We ran DFT-LDA on rhombohedral Sb2Se3 [R-3m] and found that its atomic volume is 25.6 A^3/atom. Experimentally, Sb2Se3 (Pnma) has a volume of 26.92 Å³/atom (diffraction).
We ran DFT (PBE) on Al<sub>2</sub>O<sub>6</sub>PbSr [P4/mmm] and found that its atomic volume is 11.2 A^3/atom.
When SSe<sub>3</sub>SnZr [P3m1] is calculated with PBE+D3(BJ), the atomic volume is 24.4 A^3/atom.
We ran DFT (PBEsol) on O<sub>6</sub>SnSr<sub>2</sub>Ti [Pmm2] (remark: doubtful) and found that its atomic volume is 12.6 A^3/atom.
When Pb<sub>5</sub>S<sub>4</sub>Se<sub>2</sub>Sn [C2/m] ([010] axis strained uniaxially by -3%) is calculated with DFT (PBE), the atomic volume is 27.4 A^3/atom.
We ran PET-OMAD-S (machine-learned potential) on As<sub>4</sub>Ga<sub>3</sub>In [P-43m] and found that its atomic volume is 24.1 A^3/atom.
When AlAs<sub>2</sub>Ga [P3m1] ((0001)-plane biaxial strain: -0.8%) is calculated with DFT (PBE), the atomic volume is 23.7 A^3/atom.
When B20 OsSi is calculated with DFT-LDA, the atomic volume is 13.1 A^3/atom. Experiment gives it a volume of 13.22 Å³/atom (diffraction).